DFT results

Formula, Symmetry, Case, Theory, Remark, Result, expt.
Fe2PtPdNi4, Pmm2, -, MACE-MPA-0 (machine-learned potential), without LO-TO splitting, ω_max(Γ) 247 cm⁻¹, -
half-Heusler GeNiTi, -, +0.8% uniaxial strain along [111], HSE06, -, "computed minimum direct energy gap 1.802 eV; directionally averaged hole effective mass (harmonic mean) 0.723 mₑ; energy relative to the unstrained structure 0.767 meV atom⁻¹; σ (uniaxial, tension positive) 2.082 GPa", -
IrCo2Ni8, C2/m, -, PBEsol, -, cell volume per atom 10.8 A^3/atom, -
SeTe3W2, "Pm, #6", +0.75% biaxial strain in the (001) plane, HSE06+D3(BJ), -, computed E_g 0.00 eV, -
CuPt7, "Fm-3m, #225", at 2.5 GPa, EAM (force field), -, cell volume per atom 14.4 A^3/atom, CuPt7 (Fm-3m) at ambient pressure: volume = 14.77 Å³/atom (diffraction)
CdH3I3S, "P1, #1", -, PET-MAD-S 1.6+D3(BJ) (machine-learned potential), -, cell volume per atom 28.1 A^3/atom, -
Sc2Se, "P-3m1, #164", -, rev-vdW-DF2, -, enthalpy of formation -1.02 eV/atom, -
AgBr7Cs2, "I4/mmm, #139", -, HSE06, -, cell volume per atom 38.8 A^3/atom, -
PSbTi2, "P63/mmc, #194", -1% uniaxial strain along [11-20], MVS, -, average DOS within approximately ±0.2 eV of the Fermi level 0.333 states/eV per atom, -
Mn2Fe5Pd, Imm2, -, r²SCAN, not the ground state, average DOS within approximately ±0.2 eV of the Fermi level 0.796 states/eV per atom; spin polarization near the Fermi level -38.32 %; largest on-site spin moment 2.963 Bohr magnetons, -
Ag6AlSn3, "Cm, #8", -, PBEsol, -, cell volume per atom 19.3 A^3/atom, -
BrI2Pt, "C2/c, #15", -2% biaxial strain in the (001) plane, MACE-MPA-0 (machine-learned potential), -, cell volume per atom 34.2 A^3/atom, -